NaLiCo2O4 (#166), 1 + 1 superlattice by PBEsol -> crystal density 5.108 g/cm^3, average nearest-neighbor distance 1.989 angstrom, length of lattice vector a 2.854 angstrom, length of lattice vector c 29.29 angstrom, average nearest-neighbor distance around Li (CN = 6) 2.098 angstrom, average nearest-neighbor distance around Na (CN = 6) 2.312 angstrom
silver (Ag), -0.75% biaxial strain in the (001) plane by PBEsol (remark: doubtful: the k-mesh, or the interpolation on it, may be too coarse) -> crystal density 10.79 g/cm^3, average nearest-neighbor distance 2.844 angstrom, shortest Ag nearest-neighbour distance 2.844 angstrom, out-of-plane strain normal to (001) 1.244 % [measured: unstrained Ag (Fm-3m): density = 10.5 g/cm³ (bulk)]
SrZn2Sb2 (P-3m1) by r2SCAN -> crystal density 5.635 g/cm^3, average nearest-neighbor distance 2.832 angstrom, length of lattice vector a 4.507 angstrom, length of lattice vector c 7.737 angstrom, ⟨d⟩ from the Sr site to its 6 NNs 3.345 angstrom [measured: a = 4.503, c = 7.721 Å (polycrystal)]
Cu3Pt (#225) by r2SCAN -> crystal density 12.74 g/cm^3, average nearest-neighbor distance 2.537 angstrom, length of lattice vector a 5.859 angstrom, ⟨d⟩ from the Pt site to its 8 NNs 2.537 angstrom
Au2CuAl (#119) by PBEsol -> crystal density 13.48 g/cm^3, average nearest-neighbor distance 2.687 angstrom, length of lattice vector a 3.800 angstrom, length of lattice vector c 8.265 angstrom, ⟨d⟩ from the Au site to its 12 NNs 2.767 angstrom
zinc-blende ZnS (F-43m), +1% biaxial strain in the (001) plane by PBEsol -> crystal density 4.193 g/cm^3, average nearest-neighbor distance 2.323 angstrom, shortest S nearest-neighbour distance 2.323 angstrom, longest S bond length in the first coordination shell 2.323 angstrom [measured: unstrained ZnS (zincblende, F-43m): density = 4.08 g/cm³ (theoretical (fully dense))]
ordered BeSe0.125S0.875 (#216) by PBEsol -> crystal density 2.686 g/cm^3, average nearest-neighbor distance 2.102 angstrom, length of lattice vector a 9.757 angstrom, average nearest-neighbor distance around Se (CN = 4) 2.175 angstrom, average nearest-neighbor distance around S (CN = 4) 2.104 angstrom
WIr2Ag (#123) by PBEsol -> crystal density 18.59 g/cm^3, average nearest-neighbor distance 2.705 angstrom, length of lattice vector a 2.792 angstrom, length of lattice vector c 7.747 angstrom, ⟨d⟩ from the Ag site to its 12 NNs 2.837 angstrom
ordered Ga0.5In0.5N (#166) by PBEsol -> crystal density 8.077 g/cm^3, average nearest-neighbor distance 2.187 angstrom, length of lattice vector a 3.133 angstrom, length of lattice vector c 15.42 angstrom, ⟨d⟩ from the Ga site to its 6 NNs 2.152 angstrom
TaMo3 (#65) by PBEsol -> crystal density 12.29 g/cm^3, average nearest-neighbor distance 2.703 angstrom, length of lattice vector a 3.159 angstrom, lattice constant b 4.506 angstrom, length of lattice vector c 8.902 angstrom, ⟨d⟩ from the Ta site to its 8 NNs 2.761 angstrom
Al3Ag (#123) by PBEsol -> crystal density 4.823 g/cm^3, average nearest-neighbor distance 2.820 angstrom, length of lattice vector a 2.852 angstrom, length of lattice vector c 7.991 angstrom, ⟨d⟩ from the Al site to its 12 NNs 2.850 angstrom
ordered AlSb0.5P0.5 (#115) by PBEsol -> crystal density 3.494 g/cm^3, average nearest-neighbor distance 2.473 angstrom, average nearest-neighbor distance around P (CN = 4) 2.425 angstrom, average nearest-neighbor distance around Sb (CN = 4) 2.617 angstrom
cadmium telluride (CdTe), -2.4% biaxial strain in the (001) plane by PBEsol -> crystal density 5.927 g/cm^3, average nearest-neighbor distance 2.797 angstrom, shortest Te nearest-neighbour distance 2.797 angstrom, longest Te bond length in the first coordination shell 2.797 angstrom, out-of-plane strain normal to (001) 3.190 % [measured: unstrained CdTe (F-43m): density = 5.854 g/cm³ (given as specific gravity)]
L12 NbRh3 by PBEsol -> crystal density 11.74 g/cm^3, average nearest-neighbor distance 2.718 angstrom, length of lattice vector a 3.844 angstrom, ⟨d⟩ from the Rh site to its 12 NNs 2.718 angstrom [measured: a = 3.857 Å (diffraction)]
Cd2HgS2Se (I-4m2) by PBEsol -> crystal density 6.016 g/cm^3, average nearest-neighbor distance 2.553 angstrom, length of lattice vector a 4.205 angstrom, length of lattice vector c 17.75 angstrom, ⟨d⟩ from the Hg site to its 4 NNs 2.555 angstrom
BaGaGeH (#156) by PBEsol -> crystal density 5.704 g/cm^3, average nearest-neighbor distance 2.138 angstrom, length of lattice vector a 4.306 angstrom, length of lattice vector c 5.088 angstrom, mean radius of the first coordination shell around the gallium site 1.731 angstrom [measured: a = 4.334, c = 5.189 Å (diffraction)]